Calculated properties

We ran HSE06 on monoclinic TaPtPd4 (space group P2/m) and found that its theoretical VBM–CBM gap is 0.00 eV.
We ran GW (G₀W₀@r2SCAN) on ZrS2 (space group R-3m) (+1% biaxial strain in the (0001) plane) and found that its theoretical VBM–CBM gap is 1.96 eV. As measured, unstrained ZrS2 (P-3m1) has a band gap of 1.78 eV (single crystal, optical absorption).